* ZnIn2Cl4 (space group C2/m): hybrid DFT (HSE06) calculated smallest direct gap 3.164 eV, hole mass (harmonic mean over directions) 1.018 m_e
* Ti4MoS5Se5 (space group P3m1): MN15-L density of states within about 0.4 eV of the Fermi level 0.306 states/eV per atom
* NaAcPb2SeS3 (space group Immm): DFT (r2SCAN) volume 28 Å³ per atom
* BaRuAs (space group P4/nmm): hybrid DFT (HSE06) elastic constant C33 31.38 GPa, elastic constant C44 5.49 GPa, Poisson's ratio (Hill average) 0.249
* Bi-IV: WC density of states within about 0.4 eV of the Fermi level 0.543 states/eV per atom
* GaBP2 (space group R3m), +1.5% uniaxial strain parallel to [1-100]: HSE03 calculated band gap 0.9 eV
* Ga4TeSe5 (space group P1): PET-OMat-S (machine-learned potential) bulk modulus 27 GPa
* TaVSn2 (space group Imm2): rev-vdW-DF2 calculated band gap 0.0 eV
* B2NP (space group P3m1): HSEsol lowest optical phonon at the zone centre (negative if imaginary) 283.8 cm⁻¹
* CdSiBr6 (space group R-3): DD-r2SCANH calculated band gap 2.9 eV
* TlPF6 (space group R-3m), +1.6% (0001) biaxial strain: DD-r2SCANH calculated smallest direct gap 9.902 eV
* Ti2RuSi2 (space group C2/m): DFT-PBEsol highest zone-centre vibration of the computed cell 513.3 cm⁻¹
* BaSc2O2 (space group I4/mmm): BLYP lowest optical phonon at the zone centre (negative if imaginary) 44.15 cm⁻¹
* NiTa2O6 (space group C2/m): DFT (r2SCAN) elastic Debye temperature 377.9 K
* TaNb2B6 (space group R-3m): PET-OMAD-S (machine-learned potential) volume 9 Å³ per atom
* MgScInAl (space group Pmmm): r2SCAN+D3(BJ)-ATM density of states within about 0.2 eV of the Fermi level 0.302 states/eV per atom, mean Fermi velocity 7.637 10⁵ m/s, Drude plasma energy (mean over directions) 5.051 eV, resistivity times mean free path, ρλ (mean over directions) 16.21 10⁻¹⁶ Ω m²
* Ti2Cd (space group Fmmm): MACE-MPA-0 (machine-learned potential) volume 18 Å³ per atom [measured: Ti2Cd (I4/mmm): volume = 18.36 Å³/atom (diffraction)]
* BaSr2Y (space group P4/mmm): hybrid DFT (HSE06) (remark: without LO-TO splitting) top optical phonon 118 cm⁻¹
* MnPd2PtO6 (space group Cmmm), (001) in-plane biaxial strain of +1.5%, no out-of-plane cell relaxation: DFT-PBEsol (remark: doubtful; without LO-TO splitting) top optical phonon 698 cm⁻¹
* Be2SSe (space group I-42d), at 5 GPa: DFT (r2SCAN) calculated smallest direct gap 3.167 eV
* LiHfCu4 (space group F-43m): DFT-PBEsol Poisson's ratio (Hill average) 0.302, longitudinal speed of sound in a polycrystal 4.792 km/s, transverse speed of sound in a polycrystal 2.551 km/s, elastic Debye temperature 357.4 K
* TlInZnSiTe4 (space group I222), uniaxial strain ∥ [100]: +1.5%, transverse dimensions constant: DFT (r2SCAN) (remark: without LO-TO splitting) top optical phonon 345 cm⁻¹
* Cd3HgBe2Te6 (space group P3m1): SevenNet-0+D3(BJ) (machine-learned potential) volume 30 Å³ per atom
* RbK3Se2 (space group P-4m2): hybrid DFT (HSE06) calculated smallest direct gap 2.918 eV